Computed values

Crystal, Space group, Functional, Birefringence, Index of refraction (n), experimental value
PbSb2O6-type CaSb2O6, P-31m, "r2SCANh, of the electrons alone, at long wavelengths", 0.169, 1.798, -
KCuO, I4/mmm, "r2SCAN, of the electrons alone, at long wavelengths", 0.209, 1.919, -
Cs6PbSe4, P63mc, "r2SCAN, of the electrons alone, at long wavelengths", 0.017, 2.038, -
beta-lithium sulfate, P21/c, "HSE06, of the electrons alone, at long wavelengths", 0.009, 1.461, "size of the birefringence 0.01 (at 589 nm), refractive index 1.465 (at 589 nm, sodium D line)"
Na2HgSiSe4, I-4, "r2SCANh, of the electrons alone, at long wavelengths", 0.054, 2.227, -
monocalcium aluminate, P21/m, "r2SCANh, of the electrons alone, at long wavelengths", 0.017, 1.733, "CaAl2O4 (P21/c): size of the birefringence 0.02 (single crystal, at 589 nm), refractive index 1.643 (at 589 nm)"
Zn3TeSe2, Cc, "r2SCANh, of the electrons alone, at long wavelengths", 0.004, 2.561, -
Ba2TiOF6, Cc, "HSE06, of the electrons alone, at long wavelengths", 0.124, 1.606, -
tetragonal lanthanum vanadate, I41/amd, "HSE06, of the electrons alone, at long wavelengths", 0.199, 1.918, -
hexagonal magnesium boron nitride, -, "r2SCAN, of the electrons alone, at long wavelengths", 0.220, 1.959, -
Al2SbP, I-42d, "r2SCAN, of the electrons alone, at long wavelengths", 0.003, 3.011, -
hexagonal Li2O2, P63/mmc, "PBE0, of the electrons alone, at long wavelengths", 0.233, 1.632, -